Simulation summary

formula & space group & system & experiment & method & remark & average volume per atom [Å³/atom] \\
\hline
ZrTi$_{2}$AlB & #123 & - & - & PET-MAD-S 1.6 (machine-learned potential) & - & 16.8 \\
Au$_{3}$VTe$_{4}$ & #215 & - & - & LDA & - & 28.2 \\
Cs2ScAlTe4 & C2 & - & - & r2SCAN & - & 43.8 \\
Ga4P3Sb & P3m1 & - & - & HSE06 & - & 22.3 \\
In2SiSTe2 & P3m1 & - & - & PBEsol & doubtful: it relaxed to a cell whose proportions differ from the given one's by over 8% & 24.8 \\
KTl2InBr4 & P2/m & -2.4% biaxial strain in the (100) plane & - & PBEsol & - & 34.5 \\
La$_{5}$AgS$_{8}$ & #82 & - & - & PET-OMat-S+D3(BJ) (machine-learned potential) & - & 22.8 \\
MgCd$_{2}$S$_{3}$ & #164 & -0.5% biaxial strain in the (0001) plane & - & r2SCAN+D4 & - & 19.1 \\
K3Zn2F7 & I4/mmm & - & volume = 14.54 Å³/atom (diffraction) & optB88-vdW & - & 14.8 \\
Ni$_{3}$Zn$_{3}$Si & #166 & - & - & HSE06 & - & 12.8 \\
TaFeIr2 & I-4m2 & - & - & MS-B86bl & not the ground state & 14.2 \\
RuB$_{2}$ & #59 & -0.5% biaxial strain in the (010) plane & unstrained RuB2 (Pmmn): volume = 8.97 Å³/atom (diffraction) & CHGNet 0.3.0 (machine-learned potential) & - & 9.1 \\